First-principles data

formula & space group & system & functional & result & experiment \\
\hline
α-NaS & P-62m & -2% biaxial strain in the (0001) plane & GLLB-SC & directionally averaged hole effective mass (harmonic mean) 1.195 m₀ & - \\
K1 Li1 Nb2 O6 & R3, No. 146 & - & DFT-PBE & effective mass of electrons 1.13 m₀ & - \\
La1 Sb2 & Cmcm, No. 63 & +1% biaxial strain in the (001) plane, other dimensions held & DFT-PBEsol & DOS within ~0.2 eV of EF 0.519 states/eV per atom; total energy per atom referenced to zero strain 1.877 meV per atom; mean in-plane stress σ∥ (positive = tensile) 1.276 GPa & - \\
N11 Si6 Y3 & P4bm, No. 100 & +3% biaxial strain in the (001) plane & HSE06@PBE & calculated minimum direct band gap 4.520 eV & - \\
Au4 Cs1 Se3 & P4/mmm, No. 123 & - & DFT (LDA) & enthalpy of formation -0.09 eV/atom & - \\
Hg1 Mn2 S3 & P3m1, No. 156 & - & MACE-MPA-0 (machine-learned potential) & compression modulus 38 GPa & - \\
Ba6Y2Co4O15 & C2 & - & PBE+U & volume per atom 16.5 A^3/atom & - \\
wurtzite InN & P63mc & - & DFT-PBE & volume per atom 16.1 A^3/atom & volume 15.39 Å³/atom (diffraction) \\
Al1 B7 N8 & Fmm2, No. 42 & at 0.5 GPa & PET-OMAD-S+D3(BJ) (machine-learned potential) & volume per atom 9.0 A^3/atom & - \\
N2 Pb1 Ti1 & P3m1, No. 156 & - & PET-MAD-S 1.6+D3(BJ) (machine-learned potential) & lowest zone-centre optic mode frequency (negative when imaginary) 79.02 1/cm & - \\
C1 Ge1 Pb1 Sn1 & P3m1, No. 156 & - & DFT-r2SCAN & DOS within ~0.2 eV of EF 0.241 states/eV per atom & - \\
C1 O2 & Ima2, No. 46 & +2% biaxial strain in the (010) plane & PBE+D3(BJ) & volume per atom 9.3 A^3/atom & unstrained C1 O2 (Pa-3): volume 14.82 Å³/atom (150 K, diffraction) \\